Calculated properties

When CrB-type HfAl is calculated with rev-vdW-DF2, the mean atomic volume is 19 Å³ per atom.
When hexagonal NbSi2 is calculated with rev-vdW-DF2, the mean atomic volume is 15 Å³ per atom. In the lab, it shows a volume of 14.60 Å³/atom (diffraction).
We ran rev-vdW-DF2 on orthorhombic PdSi and found that its mean atomic volume is 15 Å³ per atom. Experimentally, it has a volume of 14.51 Å³/atom (diffraction).
When ScI3 (R-3) is calculated with rev-vdW-DF2, the mean atomic volume is 38 Å³ per atom.
We ran rev-vdW-DF2 on monoclinic CuF2 (#14) (remark: open d shells are described poorly without a U) and found that its mean atomic volume is 12 Å³ per atom. Experimentally, CuF2 (P21/c) has a volume of 11.57 Å³/atom (diffraction).
We ran rev-vdW-DF2 on Magnéli phase V5O9 (remark: open d shells are described poorly without a U) and found that its mean atomic volume is 10 Å³ per atom. As measured, it has a volume of 9.99 Å³/atom (diffraction).
We ran rev-vdW-DF2 on Pd3Si (Pnma) and found that its mean atomic volume is 15 Å³ per atom.
When MoBr4 (C2/m) is calculated with rev-vdW-DF2 (remark: open d shells are described poorly without a U), the mean atomic volume is 27 Å³ per atom.
When Nb3B2 (#127) is calculated with rev-vdW-DF2, the mean atomic volume is 13 Å³ per atom.
When Ti4O7 (#2) is calculated with rev-vdW-DF2 (remark: open d shells are described poorly without a U), the mean atomic volume is 11 Å³ per atom. Experimentally, it has a volume of 10.57 Å³/atom (diffraction).
When PtI3 (#15) is calculated with rev-vdW-DF2, the mean atomic volume is 34 Å³ per atom.
We ran rev-vdW-DF2 on monoclinic ZrO2 and found that its mean atomic volume is 12 Å³ per atom. In the lab, it shows a volume of 11.73 Å³/atom (298 K, diffraction).
We ran rev-vdW-DF2 on orthorhombic MoF6 (remark: has imaginary modes) and found that its mean atomic volume is 15 Å³ per atom. Experiment gives it a volume of 14.16 Å³/atom (diffraction).
We ran rev-vdW-DF2 on MoO2I2 (#15) (remark: has imaginary modes) and found that its mean atomic volume is 25 Å³ per atom.
We ran rev-vdW-DF2 on WOF3 (#19) (remark: open d shells are described poorly without a U) and found that its mean atomic volume is 13 Å³ per atom.
We ran RPBE on NiSi (#62) (MnP-type structure) and found that its mean atomic volume is 12 Å³ per atom. Experimentally, it has a volume of 12.09 Å³/atom (diffraction).